At the r²SCAN level, rhombohedral B2BaGeO6 in R-3 (uniaxial strain ε = +0.75% along [0001]) shows an ε_s of 9.7.
At the OFR2 level, orthorhombic AuBiOTe in Cmme shows a volume of 21.3 Å3/atom.
At the PET-OMAD-S (machine-learned potential) level, tetragonal intermetallic Ta3ZrW2 in P4/mmm (uniaxial strain ε = +3% along [001]) (remark: without LO-TO splitting) shows a highest-frequency Γ mode without LO–TO splitting of 179 cm-1.
At the r²SCAN level, trigonal Al3As2InN2 in P3m1 (under +1.2% shear between [1-100] and [11-20]) shows an electronic DOS in a window of about ±0.2 eV centered on the Fermi energy of 0.054 states/eV per atom, a ΔE vs. the undeformed cell of 0.269 meV per atom and a shearing stress (τ) of 0.435 GPa.
According to r²SCAN, CdSnGeO5 in C2/c (remark: without LO-TO splitting) has a highest-frequency Γ mode without LO–TO splitting of 837 cm-1.
At the PBEsol level, CdZnSSe in P-6m2 shows a ΔH_f of -0.45 eV/atom.
According to PET-OMAD-S (machine-learned potential), hexagonal silver platinum gallium silicide (Ag4Pt2GaSi) in P-6m2 has a ΔH_f of -0.18 eV/atom.
According to HSE06, trigonal tin cadmium sulfide (SnCdS2) in P3m1 (same cell size and shape as SnHgS2) (remark: doubtful: it relaxed to a cell whose proportions differ from the given one's by over 8%; without LO-TO splitting) has a highest-frequency Γ mode without LO–TO splitting of 350 cm-1.
According to PBEsol, orthorhombic potassium copper oxide (KCuO) in Cmcm (remark: doubtful) has a m_e* of 1.16 m_0.
According to LDA, B2 CoHf in Pm-3m (remark: not the ground state; without LO-TO splitting) has a highest-frequency Γ mode without LO–TO splitting of 174 cm-1.
According to r2SCAN+SOC, monoclinic barium calcium arsenide (Ba3Ca2As4) in C2/m (remark: doubtful: the gap is so narrow that the bands may be crossed or inverted) has a calculated energy band gap of 0.03 eV.
According to LDA, cubic CaZrF6 in Fm-3m (remark: without LO-TO splitting) has a highest-frequency Γ mode without LO–TO splitting of 646 cm-1. When CaZrF6 (Fm-3m) is measured, the highest zone-centre phonon is 637 cm⁻¹ (powder, 295 K, micro-Raman).
According to PET-MAD-S 1.6 (machine-learned potential), tetragonal beryllium mercury telluride (BeHg3Te4) in P-4m2 has a VRH shear modulus G of 16.32 GPa, a Young's modulus (Voigt–Reuss–Hill average) of 43.50 GPa, a second-order elastic constant C11 of 67.68 GPa, a second-order elastic constant C12 of 22.97 GPa, a second-order elastic constant C13 of 37.01 GPa and a second-order elastic constant C33 of 60.48 GPa.
According to PBEsol, tetragonal ruthenium indium silicide (Ru3InSi2) in P4/mmm has a second-order elastic constant C33 of 316.4 GPa, a second-order elastic constant C44 of 76.20 GPa, a polarization-averaged intraband plasma energy of 5.532 eV, an ω_p (basal plane) of 5.856 eV, an ω_p ∥ c of 4.818 eV and an orientationally averaged ρλ figure of merit of 11.00 10⁻¹⁶ Ω m².
At the PBEsol level, tetragonal InTe2Tl in I4/mcm (pressurized to 1.5 GPa) (remark: without LO-TO splitting) shows a highest-frequency Γ mode without LO–TO splitting of 187 cm-1.
At the WC level, rhombohedral intermetallic Sc2Ni3Pt in R-3m (remark: doubtful: it includes the strain energy of another functional's geometry) shows a ΔH_f of -0.70 eV/atom.
According to SCAN, Mo2NiRh in Cmmm has a ΔH_f of -0.05 eV/atom.
At the PBEsol level, cubic calcium aluminum oxide (Ca3AlO) in Pm-3m (uniaxial strain ε = +0.5% along [110]) (remark: doubtful: the k-mesh, or the interpolation on it, may be too coarse) shows a volume of 22.0 Å3/atom.
According to PBEsol, scheelite-type LuVO4 in I41/a (+3% shear strain between [100] and [001]) has a calculated energy band gap of 2.54 eV. As measured, unstrained LuVO4 (I41/amd) has a band gap of 3.87 eV (luminescence excitation spectra).
According to PBEsol, rhombohedral AgCl6CuInTl in R3 has a bulk modulus of 18 GPa.
According to PBEsol, monoclinic Cd3SSe3TeZn2 in Cm (uniaxial strain ε = +2% along [010]) has a lowest optical-branch frequency at the BZ center (negative for an imaginary mode) of 32.55 cm-1.
According to HISS, monoclinic cadmium magnesium zinc sulfide (CdMgZnS3) in Cc (remark: doubtful: it includes the strain energy of another functional's geometry) has an alloy formation enthalpy from the Cc parent compounds CdZn2S3 and CdMg2S3 of 2.869 meV per atom.
At the HSE06 level, rhombohedral barium bismuth iodide (Ba2BiI) in R-3m shows a calculated energy band gap of 1.48 eV.
According to HSE06, cubic IrPS in P2_13 (remark: without LO-TO splitting) has a highest-frequency Γ mode without LO–TO splitting of 493 cm-1.